{"formula": "Cd2SeTe", "sg": "#160", "xc": "SevenNet-l3i5 (machine-learned potential)", "mean atomic volume [Å^3/atom]": 33.1}
{"formula": "ZnNi2Ca2", "sg": "#15", "xc": "GGA-PBE", "unit cell dimension a [Å]": 9.358, "b lattice parameter [Å]": 5.526, "length of lattice vector c [Å]": 7.687, "β (conventional cell) [degrees]": 102.8}
{"formula": "ScGe2BiSe5", "sg": "#156", "case": "biaxially strained by +1% in the (0001) plane", "xc": "DFT-LDA", "remark": "doubtful: the average over energy may be far from the value at the Fermi level itself, and can even change the other way", "D(E) averaged from about 0.2 eV below to about 0.2 eV above EF [states/eV per atom]": 0.201}
{"formula": "SnNiAg", "sg": "#139", "xc": "r²SCAN", "mean atomic volume [Å^3/atom]": 16.8}
{"formula": "Li5SbO5", "sg": "#12", "case": "+3% strain along [001], no Poisson relaxation", "xc": "HSE06@PBE", "calculated minimum direct band gap [eV]": 4.940}
{"formula": "YMnGa", "sg": "P4/nmm", "xc": "GGA-PBEsol", "D(E) averaged from about 0.2 eV below to about 0.2 eV above EF [states/eV per atom]": 0.911, "spin polarisation near the Fermi level [%]": -43.99, "G_VRH [GPa]": 36.52, "E_VRH [GPa]": 95.93, "elastic constant C11 [GPa]": 130.4, "elastic constant C12 [GPa]": 60.25}
{"formula": "Zr3GeO8", "sg": "#38", "xc": "GW (G₀W₀@PBE)", "calculated minimum direct band gap [eV]": 4.339}
{"formula": "KBiHf2O6", "sg": "Pmm2", "case": "+1.5% uniaxial strain along [010]", "xc": "SevenNet-0 (machine-learned potential)", "E(ε) − E(0) [meV atom⁻¹]": 1.665, "uniaxial normal stress (compression negative) [GPa]": 2.428}
{"formula": "Nb4Ni3P8", "sg": "P-4m2", "xc": "GGA-PBEsol", "remark": "doubtful: it includes the strain energy of another functional's geometry", "formation enthalpy [eV per atom]": -0.73}
{"formula": "Cu4RuCo", "sg": "#123", "xc": "GGA-PBEsol", "crystal density [g/cm³]": 8.360, "average nearest-neighbor distance [Å]": 2.400, "unit cell dimension a [Å]": 3.437, "length of lattice vector c [Å]": 6.966, "average nearest-neighbor distance at the 9-coordinate Cu site [Å]": 2.532}
{"formula": "ErAl2Ge2", "sg": "P-3m1", "xc": "GGA-PBEsol", "crystal density [g/cm³]": 5.984, "average nearest-neighbor distance [Å]": 2.612, "unit cell dimension a [Å]": 4.194, "length of lattice vector c [Å]": 6.676, "average nearest-neighbor distance at the 6-coordinate Er site [Å]": 2.947, "observed": "density = 6.032 g/cm³ (Al2CaSi2 type, X-ray density, powder XRD Rietveld), a = 4.18, c = 6.654 Å (trigonal CaAl2Si2-type, 300 K, powder XRD)"}
{"formula": "InZnBiS4", "sg": "I-4", "case": "at 0.5 GPa", "xc": "GGA-PBE", "calculated minimum direct band gap [eV]": 1.995}